Simulation summary

Crystal & Symmetry & Case & Method & Remark & Result & observed \\
\hline
Cs2Ca2H2Cl3F & No. 67 & - & PBEsol & - & electron effective mass 0.58 m₀ & - \\
BaTiO3 & P3m1 & - & PBEsol & - & theoretical smallest direct gap 2.122 eV & BaTiO3 (P4mm): smallest direct gap 3.05 eV (298 K, optical absorption) \\
cubic Ba2BiTaO6 & Fm-3m & - & AM05 & - & theoretical bandgap energy 2.54 eV & Ba2BiTaO6 (R-3): band gap 3.2 eV (film, 40 nm, optical absorption) \\
KNiGaF6 & No. 149 & - & r2SCAN & - & ΔEf -2.77 eV atom⁻¹ & - \\
ScAuAl & No. 189 & fixed ScAuIn cell & HSE06 & - & theoretical bandgap energy 0.00 eV & - \\
HfIrSi5 & No. 123 & - & PET-MAD-S 1.6 (machine-learned potential) & - & lowest ω_opt(Γ) (< 0 if imaginary) -146.0 1/cm & - \\
Ga4Al3PAs6 & No. 160 & - & LDA & doubtful: it includes the strain energy of another functional's geometry & ΔEf -0.41 eV atom⁻¹ & - \\
YZn3Al2 & No. 65 & - & BLYP & - & N(E) within ~0.2 eV of EF 0.442 states/eV per atom & - \\
cubic monocalcium silicate perovskite & No. 221 & -4.5% uniaxial deformation along [001] & HSE06 & - & calculated density 4.309 g/cc; average nearest-neighbour interatomic distance 1.904 angstrom; minimum first-shell distance around Si 1.705 angstrom; maximum first-shell Si–neighbour separation r_max 1.812 angstrom; average strain perpendicular to the loading direction 1.499 % & CaSiO3 (cubic perovskite, Pm-3m): density 4.258 g/cm³ (zero-pressure value from Birch-Murnaghan fit to high-pressure data, diamond-anvil X-ray diffraction) \\
CoI3 & No. 12 & - & rev-vdW-DF2 & - & B0 21 GPa & - \\
Y2ScAlN4 & Cmmm & - & PET-OMAD-S (machine-learned potential) & - & cell volume per atom 12.4 Å^3/atom & - \\
TlLiIrCl6 & No. 149 & - & PBEsol & doubtful & N(E) within ~0.2 eV of EF 0.619 states/eV per atom & - \\
CaCuO2 & P21/m & - & LDA & - & N(E) within ~0.2 eV of EF 0.254 states/eV per atom & - \\
Ba2Ga7Sn & No. 115 & - & optPBE-vdW & - & N(E) within ~0.2 eV of EF 0.326 states/eV per atom & - \\
vanadium(IV) sulfide & No. 205 & ↑↑↓↓ & r2SCAN & - & theoretical smallest direct gap 0.914 eV & - \\
BiIn2FeO6 & No. 146 & - & PBEsol & not the ground state & C44 51.30 GPa; max. atomic spin moment ms 3.848 μ_B; Hill-averaged Poisson ratio 0.351; polycrystalline longitudinal sound velocity 5.451 km s⁻¹; transverse wave speed cT in a polycrystalline solid 2.612 km s⁻¹; ΘD (elastic) 373.1 K & - \\
Ru5NiCu4 & No. 156 & - & r2SCAN & doubtful & ΔEf 0.19 eV atom⁻¹ & - \\
ZrNb3N4 & Pm-3m & - & r2SCAN & - & cell volume per atom 11.1 Å^3/atom & - \\
ZnInAsS & No. 160 & - & PBEsol & - & B0 61 GPa & - \\
SiH8 & No. 119 & under 1 GPa & r2SCAN+D3(BJ) & - & directionally averaged hole effective mass (harmonic mean) 2.164 m₀ & - \\
Rb2LaBiSe4 & No. 10 & under 1 GPa & PET-OMat-S (machine-learned potential) & - & cell volume per atom 32.9 Å^3/atom & - \\
calcium thioaluminate & No. 97 & under uniaxial strain of +1.6% in the [100] direction, other dimensions fixed & PET-OMAD-S (machine-learned potential) & - & E(ε) − E(0) 0.892 meV/atom; stress along the uniaxial loading direction (positive for tension) 0.836 GPa & - \\
SrMg3PbN4 & No. 8 & +3% uniaxial deformation along [001] & r2SCAN & - & lattice parameter a 12.56 angstrom; unit cell dimension b 3.494 angstrom; c lattice constant 8.860 angstrom; calculated density 5.241 g/cc; average nearest-neighbour interatomic distance 2.153 angstrom; minimum first-shell distance around N 2.038 angstrom & - \\
AgAu2CuIn2 & No. 156 & - & r2SCAN & - & ΔEf -0.02 eV atom⁻¹ & - \\